Calculated properties

monoclinic SnGe5 (C2/m, no. 12), (001) in-plane biaxial strain of +0.5% by GGA-PBE -> volume per atom 26.0 A^3/atom
trigonal HgTe (mercury telluride) (P3221, no. 154), (0001) in-plane biaxial strain of +1.5% by r²SCAN -> volume per atom 33.5 A^3/atom; vs measured: unstrained HgTe (F-43m): volume = 34.01 Å³/atom (diffraction)
hexagonal SbTaS4 (P-6m2, no. 187) by rev-vdW-DF2 -> volume per atom 21.0 A^3/atom
InGa2As3 (I-4m2), +1.6% biaxial strain in the (001) plane by CHGNet 0.3.0 (machine-learned potential) -> volume per atom 25.9 A^3/atom